First-principles data

N12-SX gives PtTe [R-3m] (under uniaxial strain of +2.4% in the [1-100] direction, other dimensions fixed) a calculated energy band gap of 0.0 eV. As measured, unstrained PtTe (R-3m) has a band gap of 0 eV (a metal, no gap). PET-OMat-S (machine-learned potential) gives IrLaRh [Imma] a B_0 of 145 GPa. evGW0@r²SCAN gives AlAsO4 [Cmcm] a calculated energy band gap of 6.4 eV. optB88-vdW gives Sc3Sb2Se [Immm] an enthalpy of formation of -1.3 eV/atom.